DFT results

When unstrained MnTiO3 (R-3) is measured, the volume is 10.89 Å³/atom (diffraction). At the MACE-MPA-0 (machine-learned potential) level, MnTiO3 [R3c] (-1.5% biaxial strain in the (0001) plane) shows a volume of 11.3 Å3/atom.